Calculations on trigonal TlSbTeO6 [P312] (biaxially strained by +1% in the (0001) plane) with r2SCAN meta-GGA yield an out-of-plane strain ε_⊥ for the (0001) orientation of -1.011 %.

Calculations on orthorhombic Na3Ta2NbO9 [Cmmm] with SevenNet-l3i5 (machine-learned potential) yield a heat of formation of -2.55 eV/atom.

With r2SCAN meta-GGA, we obtain for tetragonal SrZnPt2Sn [I-4m2] an electrical resistivity at 300 K of 15.5 μΩ·cm.

With B1WC, we obtain for Cs2AgInCl6 double perovskite [Fm-3m] a volume of 28.0 Å³ per atom. Experiment gives Cs2AgInCl6 (Fm-3m) a volume of 28.68 Å³/atom (213 K, diffraction).

With Stillinger-Weber (force field), we obtain for Cd4HgSeTe4 [R3m] a bulk modulus K of 45 GPa.

Calculations on cubic LiZrPtIn [F-43m] ((001) biaxial strain, ε_∥ = +2%, ε_⊥ = 0) with r2SCAN meta-GGA yield a mean nearest-neighbour distance of 2.856 angstrom, a shortest center-to-vertex distance in the In coordination polyhedron of 2.856 angstrom and a distance from In to its farthest first-shell neighbor of 2.856 angstrom.

Calculations on tetragonal ZnAl2Se4 [P-42m] (uniaxially strained by -0.75% along [110]) with HSE06 hybrid DFT yield a computed bandgap of 3.04 eV. Measurements on ZnAl2Se4 (I-4) find a band gap of 3.52 eV (at 13 K, by optical spectroscopy, on a single crystal).

Calculations on L12 Fe3Ga with DFT-LDA yield a volume of 11.4 Å³ per atom. Experiment gives it a volume of 12.45 Å³/atom (diffraction).

Calculations on rhombohedral BaIrF6 [R-3m] with AM05 yield a mean density of states in a window of roughly ±0.2 eV centred on E_F of 0.951 states/eV per atom, a spin polarisation in the vicinity of the Fermi level of -97.10 % and a maximum site-projected spin moment of 0.694 μ_B.

With r2SCAN meta-GGA, we obtain for BeTe [P42/mnm] (-2% uniaxial strain along [110]) (remark: without LO-TO splitting) a highest optical phonon frequency at Γ of 505 cm-1. As measured, BeTe (F-43m) has a highest zone-centre phonon of 461 cm⁻¹ (film, Raman scattering).

With LDA+U, we obtain for orthorhombic Cu2MnTiS2Se2 [Fmm2] (remark: not the ground state) a magnetic moment per atom of 0.62 μB per atom.

Calculations on Nb2PtS4Se2 [P3m1] with GFN1-xTB (tight binding) (remark: without LO-TO splitting) yield a highest optical phonon frequency at Γ of 311 cm-1.